Computed values

Within vdW-DF-C09, tetragonal potassium gold phosphide (KAu$_{2}$P) (space group I$\bar{4}$2d) (-1.5% equibiaxial strain in (001)) (remark: doubtful) is found to have an electron effective mass m* of 0.14 m₀.
Within r²SCAN+D3(BJ), trigonal hafnium zirconium tin selenide (Hf$_{2}$ZrSn$_{2}$Se$_{10}$) (space group P$\bar{3}$m1) is found to have a reciprocal of the direction-averaged inverse hole effective mass of 0.310 m₀.
monoclinic tungsten gallium phosphide (WGaP) (space group C2) was studied in MACE-MPA-0 (machine-learned potential), where its average volume per atom equals 14.3 Å3/atom.
Within SevenNet-l3i5 (machine-learned potential), V3CP (space group Cmcm) is found to have an average volume per atom of 11.4 Å3/atom.
Within SevenNet-l3i5 (machine-learned potential), orthorhombic Co4Ir2MoTi (space group #65) (remark: without LO-TO splitting) is found to have a top zone-centre optical mode of 240 1/cm.
Within PBEsol, rhombohedral lead tin magnesium telluride (Pb$_{3}$SnMgTe$_{5}$) (space group R3m) (uniaxial [11$\bar{2}$0] strain of -3%) is found to have an average volume per atom of 31.1 Å3/atom.
Within HSE06, monoclinic strontium calcium oxide (Sr$_{5}$CaO$_{6}$) (space group C2/m) is found to have a minimum distance from O to its nearest neighbors of 2.485 Å and a d$_{max}$ from O to its first coordination shell of 2.628 Å.
Within r2SCAN, tetragonal lanthanum tantalum germanide (LaTa$_{2}$Ge$_{2}$) (space group I4/mmm) (+0.75% equibiaxial strain in (100)) is found to have an average volume per atom of 20.8 Å3/atom.
Within LDA, Pb2ZnO3 (space group P-3m1) (remark: without LO-TO splitting) is found to have a top zone-centre optical mode of 426 1/cm.
Ta5WFe4 (space group P4/mmm) (at 3 GPa) was studied in PBEsol, where its average volume per atom equals 14.3 Å3/atom.
Within PBEsol+DMFT, Mn2CoAl3 (space group P4/mmm) (+3% biaxial strain in the (001) plane, other dimensions held) is found to have a largest long-lived d-shell local moment in the paramagnetic state of 2.418 μB and a max. instantaneous d moment of 2.873 μB.
Within PBEsol, tetragonal CrAl$_{3}$ intermetallic (space group I4/mmm) (uniaxial [001] strain of -1%) (remark: not the ground state) is found to have a strain energy per atom of 0.898 meV/atom and a tension-positive uniaxial stress of -1.817 GPa.
Within rVV10, triclinic C$_{14}$H$_{14}$N$_{4}$Se$_{4}$ (space group P$\bar{1}$) is found to have a bulk modulus K of 17 GPa.
Within rMS-RPBEl, monoclinic SnAg$_{2}$SbS$_{4}$ (space group P2/m) (remark: doubtful: it includes the strain energy of another functional's geometry) is found to have a ΔE$_{f}$ of -0.07 eV atom⁻¹.
monoclinic In$_{4}$SiS$_{3}$ (space group P2/c) was studied in HSE06 (remark: doubtful: it includes the strain energy of another functional's geometry), where its ΔE$_{f}$ equals -0.29 eV atom⁻¹.
rhombohedral magnesium mercury zinc telluride (MgHg$_{2}$ZnTe$_{4}$) (space group R3m) (R3m chemical order, 20% hetero-pairs) was studied in HSE06, where its relative energy taking the R3m atomic ordering with 40% unlike-species pairs as zero equals 0.623 meV/atom.
Hf4TiV (space group Amm2) was studied in r2SCAN, where its theoretical density equals 11.04 g/cm3, its mean nearest-neighbor separation equals 2.876 Å, its cell parameter a equals 3.315 Å, its unit cell dimension b equals 4.875 Å, its unit-cell edge length c equals 15.12 Å and its average V-site bond length (8 nearest neighbors) equals 2.861 Å.
Within rev-vdW-DF2, monoclinic PbFBr (space group C2/m) is found to have a theoretical density of 6.275 g/cm3, a mean nearest-neighbor separation of 2.636 Å, a cell parameter a of 10.61 Å, a unit cell dimension b of 4.248 Å, a unit-cell edge length c of 7.488 Å and a conventional-cell β of 106.2 deg.
Within GFN1-xTB (tight binding), B7N4P3 (space group I-4m2) is found to have a lowest zone-center optical phonon frequency (negative if imaginary) of 174.8 1/cm.
Within r2SCAN, hexagonal ScNi$_{3}$Ga$_{2}$ intermetallic (space group P6$_{3}$/mmc) (uniaxial [0001] strain of -3%) is found to have a calculated band gap of 0.00 eV.
monoclinic ZnMg$_{4}$SeTe$_{4}$ (space group Cm) (under biaxial strain of +2.25% in the (001) plane, other dimensions fixed) was studied in HSE06, where its calculated band gap equals 2.70 eV.
In experiments on unstrained ZnSe (P63mc), the volume is 22.39 Å³/atom (diffraction). wurtzite ZnSe (space group P63mc) (-1.5% uniaxial strain along [11-20]) was studied in Stillinger-Weber (force field), where its average volume per atom equals 22.6 Å3/atom.
Experiment gives ScB2 (hexagonal, P6/mmm) a density of 3.67 g/cm³. Within PBEsol, orthorhombic scandium diboride (ScB$_{2}$) (space group Cmcm) is found to have a theoretical density of 3.220 g/cm3, a mean nearest-neighbor separation of 1.861 Å, a cell parameter a of 4.887 Å, a unit cell dimension b of 4.796 Å, a unit-cell edge length c of 5.860 Å and a first-shell ⟨d⟩ at the B site of 1.599 Å.
hexagonal EuAuBi intermetallic (space group P6$_{3}$/mmc) was studied in PBEsol, where its ΔE$_{f}$ equals -0.72 eV atom⁻¹.